Calculated properties

crystal & space group & case & experiment & method & remark & volume [Å³ per atom] \\
\hline
tetragonal AlTa$_{4}$W$_{5}$ & P4/mmm, tetragonal & ε$_{biax}$ = -2.4% in the (100) plane & - & EAM (force field) & - & 16.5 \\
Cu2SrSnSe4 & I-42m & at 6 GPa & - & DFT-r2SCAN & - & 22.2 \\
triclinic Ag$_{2}$BiNi$_{6}$SbSn$_{4}$ & P1, triclinic & - & - & PET-OMat-S (machine-learned potential) & - & 18.1 \\
triclinic F$_{2}$H$_{3}$NOSSi & P$\bar{1}$, triclinic & at 0.5 GPa & - & HSE06+D3 & - & 13.2 \\
Pt2NiPdTe8 & P-1 & - & - & rVV10 & - & 25.9 \\
trigonal SSe$_{2}$Zn$_{3}$ & P3m1, trigonal & - & - & DFT-PBEsol & - & 21.4 \\
orthorhombic CoZn & Pmmn, orthorhombic & - & - & HISS & doubtful: it relaxed to a cell whose proportions differ from the given one's by over 8% & 13.5 \\
BaHfSb2O8 & C2/m & +0.75% biaxial strain in the (001) plane & - & DFT-r2SCAN & - & 17.2 \\
orthorhombic ReV & Imma, orthorhombic & - & - & DFT-PBEsol & - & 13.6 \\
orthorhombic V$_{3}$W$_{5}$ & Cmmm, orthorhombic & - & - & DFT-PBEsol & - & 14.6 \\
monoclinic As$_{5}$B$_{6}$Sb & Cm, monoclinic & ε$_{biax}$ = -1% in the (001) plane & - & DFT-HSE06 & - & 14.0 \\
cubic CoGaRuTa & F$\bar{4}$3m, cubic & - & - & DFT-PBEsol & - & 13.7 \\
rhombohedral AlCa$_{4}$Zn$_{2}$ & R$\bar{3}$m, rhombohedral & - & - & DFT-HSE06 & - & 29.1 \\
W3Pt & Pm-3n & +1% biaxial strain in the (001) plane & - & TM & - & 15.9 \\
rhombohedral Cd$_{5}$Se$_{7}$Zn$_{2}$ & R3m, rhombohedral & ε$_{biax}$ = +0.5% in the (0001) plane & - & DFT-HSE06 & - & 27.4 \\
rhombohedral NaSbSe$_{2}$ & R$\bar{3}$m, rhombohedral & - & - & DFT-PBEsol & - & 25.4 \\
tetragonal CrPbRh$_{2}$ & I4/mmm, tetragonal & ε$_{biax}$ = -1% in the (001) plane & - & DFT-PBEsol & - & 15.3 \\
triclinic Sb$_{2}$SeTl & P$\bar{1}$, triclinic & - & - & DFT-r2SCAN & - & 34.2 \\
tetragonal CClN & I4mm, tetragonal & - & CClN (Pmmn): volume = 21.63 Å³/atom (diffraction) & BLYP+D3 & doubtful: it relaxed to a cell whose proportions differ from the given one's by over 8% & 21.8 \\
trigonal Ba$_{3}$CaRu$_{2}$S$_{9}$ & P$\bar{3}$m1, trigonal & - & - & OFR2 & - & 22.8 \\
tetragonal Hf$_{5}$RhRu$_{4}$ & P4/mmm, tetragonal & ε$_{biax}$ = -2% in the (001) plane & - & DFT-PBEsol & - & 16.2 \\
UPdAs2 & P4/nmm & - & - & DFT-r2SCAN & doubtful & 19.3 \\
orthorhombic Cr$_{3}$Mn$_{2}$RuV$_{2}$ & Pmmm, orthorhombic & - & - & DFT-PBEsol & doubtful & 11.8 \\
cubic Cu$_{6}$InO$_{8}$ & Fm$\bar{3}$m, cubic & - & - & vdW-DF3-opt1 & - & 12.7 \\
NbCo3NiAg & Cm & Cm order with 42% unlike pairs & - & MACE-MPA-0 (machine-learned potential) & - & 12.8 \\
hexagonal CoNi$_{3}$ & P6$_{3}$/mmc, hexagonal & ε$_{biax}$ = -2.4% in the (0001) plane & - & PET-OMat-S (machine-learned potential) & - & 10.4 \\
monoclinic BiO$_{3}$Sr & P2$_{1}$/c, monoclinic & ε$_{biax}$ = -1.5% in the (010) plane & unstrained BiO3Sr (P21/c): volume = 15.38 Å³/atom (diffraction) & DFT-PBEsol & - & 15.1 \\
orthorhombic C$_{3}$H$_{5}$N$_{3}$O$_{8}$ & Cmc2$_{1}$, orthorhombic & ε$_{biax}$ = -0.5% in the (001) plane & unstrained C3H5N3O8 (Cmc21): volume = 10.48 Å³/atom (293 K, diffraction) & r²SCAN+D3(BJ) & - & 9.9 \\
triclinic C$_{9}$H$_{5}$N & P$\bar{1}$, triclinic & - & volume = 11.28 Å³/atom (120 K, diffraction) & rVV10 & - & 10.8 \\
monoclinic Al$_{5}$NiTaTi & P2, monoclinic & - & - & PET-OMat-S (machine-learned potential) & - & 15.3 \\
rhombohedral Bi$_{2}$S$_{3}$Sb$_{2}$ & R$\bar{3}$m, rhombohedral & - & - & rev-vdW-DF2 & - & 27.4 \\
hexagonal PdSe$_{2}$Zr$_{6}$ & P$\bar{6}$2m, hexagonal & - & - & DFT-r2SCAN & - & 20.1 \\